crystal; space group; system; functional; remark; result; experiment
tetragonal thorium cobalt germanide (ThCoGe3); I4mm, no. 107; -; phonons alone in r2SCAN, at 300 K; -; mean free path of electrons at 300 K in r2SCAN 9.0 nm; -
rhombohedral lanthanum nitride (LaN); R3m, no. 160; (12-32) surface plane; r2SCAN+rVV10; -; surface energy 1.13 J/m²; -
hexagonal zirconium tantalum nitride (Zr7TaN8); P63/mmc, no. 194; -; isotropic Eliashberg theory in r2SCAN; -; superconducting temperature by isotropic Eliashberg theory 4.5 K; -
triclinic Cs3Al3OSe4S; P-1, no. 2; -; Boltzmann equation in r2SCAN; -; "share of the lattice thermal conductivity that is tunnelling between modes at 300 K by the Boltzmann equation in r2SCAN 32.00 %; ratio of the best direction's lattice thermal conductivity to the worst's at 300 K by the Boltzmann equation in r2SCAN 6.72; lattice thermal conductivity in its worst direction at 300 K by the Boltzmann equation in r2SCAN 0.19 W/(m K); mean width of the phonons, as a share of their frequency, at 300 K by the Boltzmann equation in r2SCAN 5.80 %; mean lattice thermal conductivity in r2SCAN at 300 K 0.55 W/(m K)"; -
rhombohedral zirconium telluride (Zr2Te3); R-3, no. 148; -; r2SCAN+rVV10, from the Fermi surface; -; mean plasma frequency 2.50 eV; -
Ca6Pd3PtO12; P-1; -; DFT (r2SCAN); -; formation energy -2.06 eV per atom; -
LiPbZrVO6; R3; -; r2SCAN, static, by perturbation theory; -; "static d for like polarisations in the best direction 28.24 pm/V; powder's static d 12.94 pm/V"; -
triclinic ScSeS; P-1, no. 2; -; Boltzmann equation in the hybrid HSE06; -; "share of the lattice thermal conductivity that is tunnelling between modes at 300 K by the Boltzmann equation in HSE06 6.49 %; ratio of the lattice thermal conductivity in HSE06 at 300 K in the best direction to that in the worst 1.6; lattice thermal conductivity in HSE06 at 300 K in the worst direction 1.96 W/(m K); mean width of the phonons, as a share of their frequency, in HSE06 at 300 K 2.8 %; mean lattice thermal conductivity at 300 K by the Boltzmann equation in HSE06 2.69 W/(m K)"; -
AlB2-type TiB2; P6/mmm; -; DFT (r2SCAN); -; formation energy -1.11 eV per atom; formation enthalpy -323.9 kJ/mol
ilmenite CdTiO3; R-3, no. 148; -; r2SCANh, of the electrons alone, at long wavelengths; -; "birefringence 0.153; refractive index 2.204"; -
orthorhombic Sr2OI2; Ibam, no. 72; -; DFT (r2SCAN); -; "shear modulus 10 GPa; Young's modulus 28 GPa"; -
triclinic Sr2RuC18H18Br4Cl2; P-1, no. 2; -; hybrid DFT (HSE06); -; calculated band gap with spin-orbit coupling 2.42 eV; -
orthorhombic ZnInNS; Pmn21, no. 31; -; hybrid DFT (HSE06); -; calculated least direct gap 1.39 eV; -
Tl3VO4; I-43m; (321) surface; DFT (r2SCAN); perhaps lowered by a distortion; surface energy 0.17 J/m²; -
trigonal ordered HgTa0.5Nb0.5HS2; P3m1, no. 156; -; r2SCAN+rVV10; -; net magnetic moment 0.00 μB per atom; -
tetragonal lithium copper oxide (LiCuO); I41/acd, no. 142; -; DD-r2SCANH with spin-orbit coupling; -; excess of the least direct gap over the band gap by DD-r2SCANH 0.41 eV; -